Computed values

crystal & symmetry & system & theory & remark & result & experiment \\
\hline
GeC & Pm & -1% strain applied along the [100] axis & PBE & - & electronic density of states near the Fermi level (within about 0.2 eV) 0.232 states/eV per atom & - \\
Co3NiCu & R3m & - & PBE & - & electronic density of states near the Fermi level (within about 0.2 eV) 0.898 states/eV per atom; spin polarization near the Fermi level -64.84 %; maximum local spin moment 1.619 μB & - \\
Pr2TiAlO6 & R-3 & -1% uniaxial strain along [0001] & PBE & - & maximum local spin moment 2.123 μB & - \\
Pb2SnHgTe4 & P4/mmm & - & MACE-MPA-0 (machine-learned potential) & - & V/N 33.5 Å³ per atom & - \\
MgHgSeTe & R3m & -4.5% uniaxial strain along [1-100], other dimensions held & MACE-MPA-0 (machine-learned potential) & - & frequency of the lowest Γ-point optical mode (negative values denote imaginary frequencies) 32.31 cm^-1 & - \\
Sr2LaRuO6 & R-3 & (11-20) plane strained biaxially by +1.5% & PBE & - & maximum local spin moment 1.565 μB; energy relative to the unstrained structure 3.655 meV atom⁻¹; avg. in-plane stress (+ = tension) 2.612 GPa & - \\
HgCdSe2 & P3m1 & fixed HgZnSe2 cell & HSE06 & - & calculated electronic band gap 0.83 eV & - \\
SnGe2SiO8 & Cmmm & - & SCAN & - & calculated Eg (direct) 2.390 eV & - \\
Fe2AlO4 spinel & - & +3.6% shear deformation between [001] and [110] & PBEsol & - & nearest-neighbor distance averaged over all atoms 1.874 Å; shortest bond length from Fe to its first coordination sphere 2.063 Å; maximum distance from Fe to its first-shell neighbors 2.080 Å & - \\
Si & - & - & GFN1-xTB (tight binding) & - & V/N 22.0 Å³ per atom & volume = 20.02 Å³/atom (298 K, diffraction) \\
In5BN6 & Cm & - & HSE06 & - & calculated Eg (direct) 0.732 eV & - \\
Ga3Al5As8 & P3m1 & - & r2SCAN & - & harmonic mean of the directional hole effective masses 0.248 m₀ & - \\
GeSi4C7 & P-6 & - & PET-MAD-S 1.6+D3(BJ) (machine-learned potential) & doubtful: it relaxed to a cell whose proportions differ from the given one's by over 8% & bulk modulus K 101 GPa & - \\
AuCu3-type LaSn3 & - & - & PBE+D3 & doubtful & electronic density of states near the Fermi level (within about 0.2 eV) 0.590 states/eV per atom; average vF 5.639 10⁵ m/s & - \\
Ga2AlP2Sb & Cm & - & PET-MAD-S 1.6 (machine-learned potential) & without LO-TO splitting & highest phonon wavenumber at q = 0 (without LO–TO splitting) 420 cm^-1 & - \\
SrAl2Se4 & Cccm & - & vdW-DF-cx & doubtful & harmonic mean of the directional hole effective masses 0.684 m₀ & - \\
Hf2ZrTiO8 & I-42m & -0.8% strain applied along the [100] axis & PBE & doubtful & electron effective mass 2.80 m₀ & - \\
In2Hf2O5Se2 & I4/mmm & pressure: 4 GPa & PET-OMAD-S (machine-learned potential) & - & V/N 16.4 Å³ per atom & - \\
L12 Ni3Ge & - & fixed Ni3Mn cell & PBEsol & - & nearest-neighbor distance averaged over all atoms 2.478 Å; mean distance between the germanium site and the 12 closest atoms 2.478 Å & - \\
1T-HfS2 & P-3m1 & (0001) plane strained biaxially by +3% & PBE+D3(BJ) & - & harmonic mean of the directional hole effective masses 0.677 m₀; energy relative to the unstrained structure 17.96 meV atom⁻¹; avg. in-plane stress (+ = tension) 4.554 GPa & - \\
ZrP & Fm-3m & - & PBE & - & bulk modulus K 140 GPa & - \\
Ga2SbPAs2 & I-4m2 & fixed Ga2AlPAs2 cell & PW91 & - & electronic density of states near the Fermi level (within about 0.2 eV) 0.441 states/eV per atom & - \\
NaNdZr2O6 & Fm-3m & at 15 GPa & PBE & - & electronic density of states near the Fermi level (within about 0.2 eV) 0.818 states/eV per atom; spin polarization near the Fermi level 92.92 %; maximum local spin moment 2.944 μB & - \\
Na5Cl4Br & R-3m & (0001) plane strained biaxially by +1.2% & PBEsol & - & strain along the (0001) plane normal -1.076 % & - \\